DFT results

## wurtzite CdTe, 0.5 GPa
PET-OMat-S+D3(BJ) (machine-learned potential) results
remark: without LO-TO splitting
highest-frequency Γ mode without LO–TO splitting: 151 1/cm
lab value: CdTe (F-43m) at ambient pressure: highest zone-centre phonon 141 cm⁻¹ (Raman scattering)

## Cd3Be3S5Te in P3m1
PET-OMat-S (machine-learned potential) results
remark: without LO-TO splitting
highest-frequency Γ mode without LO–TO splitting: 621 1/cm

## tetragonal HfO6Pb2Ti in No. 123
PBEsol results
remark: without LO-TO splitting
highest-frequency Γ mode without LO–TO splitting: 751 1/cm

## hexagonal COV2 in No. 187
SevenNet-0 (machine-learned potential) results
remark: doubtful: it relaxed to a cell whose proportions differ from the given one's by over 8%; without LO-TO splitting
highest-frequency Γ mode without LO–TO splitting: 614 1/cm

## R8 Si in No. 148
Stillinger-Weber (force field) results
remark: without LO-TO splitting
highest-frequency Γ mode without LO–TO splitting: 539 1/cm
lab value: Si (diamond cubic, Fd-3m): highest zone-centre phonon 520 cm⁻¹ (single crystal, micro-Raman)

## InGaSb2 in P3m1
PET-OMAD-S (machine-learned potential) results
remark: without LO-TO splitting
highest-frequency Γ mode without LO–TO splitting: 197 1/cm

## hexagonal La2SSe2 in No. 187, -1.5% biaxial strain parallel to (10-10)
PBE results
remark: without LO-TO splitting
highest-frequency Γ mode without LO–TO splitting: 307 1/cm

## monoclinic HfPtSe4 in No. 10
rVV10 results
remark: without LO-TO splitting
highest-frequency Γ mode without LO–TO splitting: 209 1/cm